| Formula | Space group | Case | Theory | V/N [A^3/atom] | expt. |
|---|---|---|---|---|---|
| antiperovskite SnCa$_{3}$O | Pm$\bar{3}$m, No. 221 | +0.75% uniaxial strain along [001] | DFT (LDA) | 21.3 | unstrained SnCa3O (Pm-3m): volume = 22.59 Å³/atom (diffraction) |
| Li2GaAlGe2 | R3m | - | PET-OMat-S (machine-learned potential) | 18.2 | - |
| TiZrSr$_{2}$O$_{6}$ | P4mm, No. 99 | - | DFT-PBE | 13.6 | - |
| PdCoRu$_{2}$Si$_{8}$ | P4mm, No. 99 | - | DFT-PBE | 14.8 | - |
| AsBaCeNaO6 | F-43m | ε_biax = -1.5% in the (001) plane | PET-OMat-S (machine-learned potential) | 13.7 | - |
| Ni$_{3}$Pt$_{3}$Fe$_{2}$ | P4mm, No. 99 | - | DFT-PBEsol | 12.6 | - |
| ordered In$_{0.5}$Ga$_{1.5}$O$_{3}$ | R3, No. 146 | - | GFN1-xTB (tight binding) | 11.1 | - |
| InGa2AlO6 | Cm | -1.5% biaxial strain in the (010) plane | SevenNet-l3i5 (machine-learned potential) | 11.3 | - |